PdC6N4H8Cl2 (P-1): theory against experiment

### Volume
| source | value | notes |
|---|---|---|
| r2SCAN+rVV10 | 10.89 Å³/atom | calculated |
| measured | 11.53 Å³/atom | 100 K, diffraction |